Calculated properties

Within HSE06+D3(BJ), α-AuO2F6 (pressure: 1 GPa) is found to have a volume of 13.1 Å³/atom. Experimentally, AuO2F6 (P-1) at ambient pressure has a volume of 13.27 Å³/atom (diffraction).